{"compound": "LaNaSbI", "space_group": "No. 123", "method": "PET-OMat-S (machine-learned potential)", "Voigt–Reuss–Hill shear modulus [GPa]": 17.64, "aggregate Young's modulus Y (VRH) [GPa]": 45.35, "stiffness matrix element C11 [GPa]": 64.52, "stiffness matrix element C12 [GPa]": 37.64, "stiffness matrix element C13 [GPa]": 12.82, "stiffness matrix element C33 [GPa]": 64.35}
{"compound": "Hf3N2O3", "space_group": "No. 63", "system": "under uniaxial strain of -0.75% in the [100] direction", "method": "r²SCAN", "directional harmonic mean hole mass ⟨1/mh*⟩⁻¹ [m_e]": 0.920, "energy difference ΔE with respect to the unstrained lattice [meV/atom]": 0.590, "stress along the uniaxial loading direction (positive for tension) [GPa]": -1.813}
{"compound": "CsCl-type CsAu", "space_group": "Pm-3m", "method": "PBE+D3(BJ)", "calculated energy band gap [eV]": 0.6, "experiment": "optical gap = 2.6 eV (optical absorption)"}
{"compound": "Sb2TiAlO6", "space_group": "No. 25", "system": "at p = 5 GPa", "method": "GGA-PBEsol", "lattice constant a [Å]": 3.667, "unit-cell parameter b [Å]": 7.343, "c lattice constant [Å]": 4.281, "ρ_calc [g/cm^3]": 5.968, "mean nearest-neighbour (NN) spacing [Å]": 1.901, "d_min(Al–first shell) [Å]": 1.766}
{"compound": "PdIrSi2", "space_group": "No. 26", "method": "MACE-MPA-0 (machine-learned potential)", "remark": "without LO-TO splitting", "maximum zone-center phonon frequency (no LO-TO splitting) [1/cm]": 374}
{"compound": "Al2NP", "space_group": "No. 160", "system": "+2% (0001) biaxial strain", "method": "HSE03", "calculated smallest direct gap [eV]": 0.202}
{"compound": "AlB2-type MgB2", "space_group": "No. 191", "method": "r²SCAN", "electronic DOS g(EF) [states/eV per atom]": 0.221, "mean magnitude of the group velocity on the Fermi surface [10⁵ m/s]": 8.737}
{"compound": "GaAlN2", "space_group": "P3m1", "system": "-2% biaxial strain in the (0001) plane", "method": "r²SCAN", "energy difference ΔE with respect to the unstrained lattice [meV/atom]": 13.85, "mean in-plane stress σ∥ (positive = tensile) [GPa]": -10.23}
{"compound": "CuAgSc2", "space_group": "No. 99", "method": "LDA", "formation energy per atom [eV/atom]": -0.1}
{"compound": "Y3TaO7", "space_group": "Cmcm", "method": "AM05", "remark": "doubtful: it includes the strain energy of another functional's geometry", "formation energy per atom [eV/atom]": -3.5}
{"compound": "Cr2Te3", "space_group": "No. 163", "method": "GGA-PBEsol", "spin polarisation in the vicinity of the Fermi level [%]": 53.57, "highest spin moment of any atom [μB]": 3.056, "experiment": "ordered moment = 2.1 μB (for Cr, neutron diffraction)"}
{"compound": "Cd2Pt2RuCr", "space_group": "No. 160", "method": "PET-OMat-S (machine-learned potential)", "Voigt–Reuss–Hill shear modulus [GPa]": 18.57, "aggregate Young's modulus Y (VRH) [GPa]": 49.53, "stiffness matrix element C11 [GPa]": 71.33, "stiffness matrix element C12 [GPa]": 36.91, "stiffness matrix element C13 [GPa]": 33.41, "stiffness matrix element C33 [GPa]": 99.71}
{"compound": "AlCoAg2", "space_group": "No. 123", "system": "at p = 2 GPa", "method": "EAM (force field)", "wavenumber of the lowest-lying optical phonon at the Brillouin zone centre (negative if imaginary) [1/cm]": 116.2}
{"compound": "Al2O3", "space_group": "No. 152", "method": "vdW-DF-C09", "calculated smallest direct gap [eV]": 3.309, "experiment": "Al2O3 (α (sapphire), R-3c): band gap = 8.8 eV"}
{"compound": "Al4Br7", "space_group": "No. 166", "method": "r²SCAN", "electron band mass [m_e]": 0.50}
{"compound": "Zn3LaSi2", "space_group": "No. 191", "method": "GGA-PBEsol", "volume [A^3/atom]": 18}
{"compound": "SrSnO2", "space_group": "P21/m", "method": "GGA-PBE", "directional harmonic mean hole mass ⟨1/mh*⟩⁻¹ [m_e]": 2.837}
{"compound": "VHf2Sc", "space_group": "No. 25", "method": "PET-OMat-S (machine-learned potential)", "Voigt–Reuss–Hill shear modulus [GPa]": 21.12, "aggregate Young's modulus Y (VRH) [GPa]": 58.12, "Poisson's ratio (Hill)": 0.376, "polycrystalline longitudinal sound velocity [km/s]": 3.413, "polycrystalline shear wave velocity [km/s]": 1.522, "Debye temperature ΘD from the average sound velocity [K]": 186.5}
{"compound": "beta-Co", "method": "LDA", "ρ_calc [g/cm^3]": 9.756, "mean nearest-neighbour (NN) spacing [Å]": 2.421, "lattice constant a [Å]": 3.423, "minimum nearest-neighbour distance for Co [Å]": 2.421, "experiment": "density = 8.8 g/cm³ (fcc, 298 K), a = 3.55 Å (β, fcc)"}
{"compound": "hcp Al", "space_group": "P63/mmc", "method": "PW91", "remark": "doubtful", "mean magnitude of the group velocity on the Fermi surface [10⁵ m/s]": 14.56}
{"compound": "Al3As2Sb", "space_group": "Imm2", "system": "+1% uniaxial strain along [010]", "method": "GGA-PBEsol", "volume [A^3/atom]": 25}
{"compound": "GeSi2N4", "space_group": "No. 9", "system": "-1.5% (001) biaxial strain", "method": "GFN1-xTB (tight binding)", "electron band mass [m_e]": 0.72}
{"compound": "Al6P5As", "space_group": "No. 156", "method": "LDA", "electron band mass [m_e]": 0.31}
{"compound": "ZrSi2O6", "space_group": "No. 21", "system": "+1.2% (001) biaxial strain", "method": "GGA-PBEsol", "lattice constant a [Å]": 5.249, "unit-cell parameter b [Å]": 10.03, "c lattice constant [Å]": 5.912, "ρ_calc [g/cm^3]": 2.598, "mean nearest-neighbour (NN) spacing [Å]": 1.662, "d_min(O–first shell) [Å]": 1.625}